{"formula": "3R-molybdenum disulfide", "case": "(0001) surface plane", "xc": "r2SCAN+rVV10", "semilocal electron affinity [eV]": 4.41, "semilocal ionisation energy [eV]": 5.21, "experiment": "MoS2 (2H monolayer, P63/mmc): ionisation energy = 6.02 eV (monolayer, UPS); MoS2 (P63/mmc): electron affinity = 4 eV"}
{"formula": "Mg₂CdTeSe₂", "sg": "Cmc2₁, No. 36", "xc": "DD-RSH-CAM with spin-orbit coupling", "calculated excess of the least direct gap over the band gap by DD-RSH-CAM [eV]": 0.00}